WRu₂Zn (Fm3̄m, #225)
functional: vdW-DF3-opt1
volume: 14.0 Å³/atom

Hg₃S₂Te (P6₃mc, #186)
functional: Stillinger-Weber (force field)
volume: 27.6 Å³/atom

TaAu₂ (Immm, #71)
functional: vdW-DF3-opt1
volume: 17.0 Å³/atom

ZrTaCoSi₂ (I4̄m2, #119)
functional: SevenNet-l3i5 (machine-learned potential)
volume: 15.9 Å³/atom

V₅Mo (P3̄m1, #164)
functional: MS0
volume: 13.6 Å³/atom

alpha-CO (P2₁3, #198), under 0.5 GPa
functional: r²SCAN+D3(BJ)
volume: 18.2 Å³/atom

TaMoIrRh (Pmmm)
functional: r²SCAN
volume: 15.1 Å³/atom

Al₅N₂P₂Sb (I4̄m2, #119)
functional: PET-OMat-S (machine-learned potential)
volume: 17.3 Å³/atom

MnCo2Ge (Fm-3m), -3% biaxial strain in the (001) plane
functional: LDA
volume: 10.8 Å³/atom

Cd3HgTe4 (Fmm2), -0.75% uniaxial strain along [110]
functional: r²SCAN
volume: 35.2 Å³/atom

MnBi₂FeO₆ (R3̄, #148)
functional: r²SCAN
volume: 11.9 Å³/atom

TaZr₃Co₄ (Pmmm, #47)
functional: MACE-MPA-0 (machine-learned potential)
volume: 15.8 Å³/atom

C₁₀H₆O₆ (C2/c, #15), under 6 GPa
functional: rVV10
volume: 8.1 Å³/atom
expt.: C10H6O6 (C2/c) at ambient pressure: volume = 10.47 Å³/atom (296 K, diffraction)

Mg₂Sn₂Se₃Te (Amm2, #38)
functional: r²SCAN+rVV10
volume: 26.4 Å³/atom

Y2Cr2C3 (C2/m), +1% biaxial strain in the (001) plane
functional: MS-B86bl
volume: 13.6 Å³/atom

HfTiS3Se (Cm)
functional: HSE06+D3
volume: 21.8 Å³/atom

α-Fe, parallel spins
functional: r²SCAN
volume: 11.7 Å³/atom
expt.: Fe (Im-3m): volume = 11.64 Å³/atom (10 K, diffraction)

BiSb₃Te₆ (C2/m, #12), ordered, space group C2/m, 37% unlike pairs
functional: GGA-PBEsol
volume: 31.0 Å³/atom

BaLa5Te8 (I-4)
functional: GGA-PBEsol
volume: 31.8 Å³/atom

LaInGeN₂O₂ (P3m1, #156)
functional: GGA-PBEsol
volume: 16.0 Å³/atom

β-oxygen (O), (0001)-plane biaxial strain: +1%
functional: SevenNet-0+D3(BJ) (machine-learned potential)
remark: doubtful: it relaxed to a cell whose proportions differ from the given one's by over 8%
volume: 19.8 Å³/atom

HgMgSeTe (Pmn2₁, #31)
functional: SevenNet-l3i5 (machine-learned potential)
volume: 32.0 Å³/atom

BeCd₂SSe₂ (Imm2, #44)
functional: HSE
volume: 23.4 Å³/atom

Sr3Sc2O7 (I4/mmm)
functional: r²SCAN
volume: 14.6 Å³/atom